Simulation summary

hexagonal Li$_{6}$AsBi (P$\bar{6}$m2) / WC / Voigt–Reuss–Hill shear modulus: 23.12 GPa / aggregate Young's modulus Y (VRH): 54.68 GPa / elastic constant C$_{11}$: 70.06 GPa / elastic constant C$_{12}$: 19.25 GPa / elastic constant C$_{13}$: 0.92 GPa
hexagonal dichromium nitride / DFT-LDA / calculated energy band gap: 0.00 eV; vs measured: band gap = 0 eV (metallic, no gap)
tetragonal hafnium cobalt germanide (HfCoGe$_{2}$) (P4/nmm) / vdW-DF2 / density of states within about 0.2 eV of the Fermi energy: 0.599 states/eV per atom
cubic perovskite SnTiO$_{3}$, relaxed from Pm-3m / PBE0 / calculated energy band gap: 2.68 eV; vs measured: SnTiO3 (R-3): band gap = 1.82 eV (powder, diffuse reflectance)
Ba2MgAs2 (Ibam) / MS0 / calculated energy band gap: 1.05 eV
Ge3SeSTe (C2/c) / r2SCAN meta-GGA / cell volume per atom: 23.0 Å^3/atom
BaPbTi2O6 (Amm2), at 5 GPa / DFT (PBEsol) / lattice parameter a: 7.801 Å / b-axis lattice constant: 5.551 Å / c-axis lattice parameter: 5.572 Å / crystal density: 7.382 g/cm3 / average nearest-neighbour interatomic distance: 2.043 Å / minimum distance from Ti to its nearest neighbors: 1.877 Å
orthorhombic Nb$_{6}$MoCo intermetallic (Pmmm) / MACE-MPA-0 (machine-learned potential) / Voigt–Reuss–Hill shear modulus: 46.46 GPa / aggregate Young's modulus Y (VRH): 129.9 GPa / Poisson's ratio (Hill): 0.398 / v$_{L}$ (polycrystal): 5.596 km s⁻¹ / aggregate shear-wave velocity V$_{S}$: 2.308 km s⁻¹ / Debye temperature Θ$_{D}$ from the average sound velocity: 302.7 K
C2N2Te (Cmce) / r2SCAN+D3(BJ) / effective mass of electrons: 1.32 m0
orthorhombic PbAsSe (Pnna) / r2SCAN+rVV10 / formation energy from the elements: -0.04 eV atom⁻¹
hexagonal lithium disulfide (P6$_{3}$/mmc), +4.5% (0001) biaxial strain / DFT-LDA / effective mass of electrons: 0.62 m0
trigonal rubidium erbium vanadium oxide (Rb$_{3}$ErV$_{2}$O$_{8}$) (P$\bar{3}$m1), biaxially strained by +2.4% in the (11$\bar{2}$0) plane, cell otherwise fixed / DFT (PBEsol) (remark: not the ground state) / magnetic moment per atom: 0.21 μB/atom
Nb3ZnIn2 (P4/mmm) / DFT-LDA / density of states within about 0.2 eV of the Fermi energy: 0.458 states/eV per atom
Ti$_{5}$Al$_{2}$C$_{3}$ MAX phase, +2% (11$\bar{2}$0) biaxial strain / SevenNet-l3i5 (machine-learned potential) / cell volume per atom: 13.7 Å^3/atom
Ca2IrZnC (P4/mmm) / PET-OMat-S (machine-learned potential) / Voigt–Reuss–Hill shear modulus: 40.80 GPa / aggregate Young's modulus Y (VRH): 103.1 GPa / elastic constant C$_{11}$: 126.3 GPa / elastic constant C$_{12}$: 6.80 GPa / elastic constant C$_{13}$: 28.30 GPa / elastic constant C$_{33}$: 366.3 GPa
Mn2IrCo2PdAl2 (P-4m2) / optPBE-vdW / magnetic moment per atom: 1.12 μB/atom
monoclinic lead zirconate (P2$_{1}$/m), +1.2% [010] uniaxial strain / mBJ / calculated minimum direct energy gap: 4.079 eV
tetragonal LiLa$_{2}$AuO$_{2}$Se$_{2}$ (P$\bar{4}$m2) / PBEsol+D3 / formation energy from the elements: -2.33 eV atom⁻¹
VSiC2 (P3m1), -1% uniaxial strain along [11-20] / HSE06 hybrid DFT / calculated energy band gap: 0.00 eV
γ''-NbNi3 (I4/mmm), +1.5% biaxial strain in the (001) plane / PET-MAD-S 1.6 (machine-learned potential) / strain energy: 5.384 meV per atom / average in-plane normal stress (+ tensile, − compressive): 4.649 GPa
tetragonal nickel digermanide (I4/mmm) / DFT (PBEsol) / cell volume per atom: 14.6 Å^3/atom
PbSnHg2Se4 (R3m) / DFT (PBEsol) / formation energy from the elements: -0.30 eV atom⁻¹
cubic calcium hexafluorotitanate (Fm$\bar{3}$m), -1% (001) biaxial strain / PET-MAD-S 1.6 (machine-learned potential) / cell volume per atom: 17.2 Å^3/atom; vs measured: unstrained CaTiF6 (R-3m): volume = 16.99 Å³/atom (diffraction)
triclinic C$_{22}$H$_{18}$O$_{2}$ (P$\bar{1}$), P = 2 GPa / r2SCAN+D3(BJ) / cell volume per atom: 8.0 Å^3/atom; vs measured: C22H18O2 (P-1) at ambient pressure: volume = 9.35 Å³/atom (100 K, diffraction)